First-principles data

Within HSE06, the (100) facet of Ru-Ni compound RuNi8 [I4/mmm] (11.2 Å thick) is found to have a largest spin moment on one atom of 1.751 μB.

Within TPSS, SrAgCrSe3 [P21/m] is found to have a largest spin moment on one atom of 3.054 μB.

trirutile NiTa2O6 was studied in r2SCAN+rVV10, where its largest spin moment on one atom equals 1.686 μB. Experiment gives it an ordered moment of 1.6 μB (for Ni, 1.5 K, neutron powder diffraction).

Within r2SCAN, the (001) facet of TlFeBr4 (thallium iron bromide) [Pnna] (10.1 Å thick) (remark: not the ground state) is found to have a largest spin moment on one atom of 3.856 μB.

Within PBEsol, the (001) surface of Mn4CuS8 [F-43m] (9.2 Å film) (remark: not the ground state; doubtful) is found to have a largest spin moment on one atom of 1.992 μB.

A neutral vacancy on the K sublattice in K2CdN12 (potassium cadmium nitride) [C2/m] (45-site supercell) was studied in r2SCAN, where its largest spin moment on one atom equals 0.059 μB.

MgNiP2O7 [C2] was studied in r2SCAN, where its largest spin moment on one atom equals 1.732 μB.

Within HSE06, CrO2 [Pnma] is found to have a largest spin moment on one atom of 2.191 μB.

Within PBEsol+SOC, PrZnSbO [P4/nmm] is found to have a largest spin moment on one atom of 1.874 μB and a largest orbital moment on one atom, in size of 1.809 μB.

Within PBEsol, the (010) facet of AgTl2CrCl6 (silver thallium chromium chloride) [C2/m] (6.9 Å thick) is found to have a largest spin moment on one atom of 2.696 μB.

The (10-10) facet of TlCoCl3 (thallium cobalt chloride) [P63/mmc] (11.7 Å thick) was studied in HSE06, where its largest spin moment on one atom equals 2.689 μB.

Within r2SCAN, a Zn-for-Co substitution (11-fold site) in MnCo5Ge3 (manganese cobalt germanide) [P63/mcm] (1 out of 20) (remark: not the ground state) is found to have a largest spin moment on one atom of 3.486 μB.

Within HISS, the (100) surface of Ba3IrO7 [P4/mbm] (7.8 Å film) is found to have a largest spin moment on one atom of 0.976 μB.

Within TASK, K2PuCl6 (potassium plutonium chloride) [C2/m] is found to have a largest spin moment on one atom of 4.447 μB.

PuO (plutonium oxide) [R-3m] was studied in HSE06, where its largest spin moment on one atom equals 4.410 μB.

NpOI [P4/nmm] was studied in rev-vdW-DF2, where its largest spin moment on one atom equals 3.893 μB.

Within LDA+U, KCeSiS4 [P21/m] is found to have a largest spin moment on one atom of 0.994 μB.

The (010) surface of La2CoMnO6 [P21/c] (8.1 Å film) was studied in HSE06, where its largest spin moment on one atom equals 2.808 μB.

Within HSE06, the (11-20) facet of KOsF6 (potassium osmium fluoride) [R-3] (11.3 Å thick) is found to have a largest spin moment on one atom of 1.493 μB.

Within EV93, Mg6CoNiO8 (magnesium cobalt nickel oxide) [P4/mmm] (remark: doubtful: the moment doesn't fit the electron count, so bands are partly filled on this k-mesh) is found to have a largest spin moment on one atom of 2.361 μB.

Within SCAN+rVV10, a neutral H interstitial in PH4Br [P4/nmm] (48-atom cell) (remark: doubtful: differences from other cells or methods may come from unequal k-meshes, smearings or other settings) is found to have a largest spin moment on one atom of 0.316 μB.

a double perovskite Ca2CrSbO6(010) slab (11.0 Å thick) was studied in PBEsol, where its largest spin moment on one atom equals 2.078 μB.

Within rVV10+U+SOC, a vanadium-for-Se substitution in Li4SeO5 [C2/c] (1 out of 4) (remark: doubtful: the result may owe much to the strain of another method's geometry) is found to have a largest spin moment on one atom of 0.380 μB.

Within HSE12, Cu5ZnO8 (copper zinc oxide) [F-43m] is found to have a largest spin moment on one atom of 1.036 μB.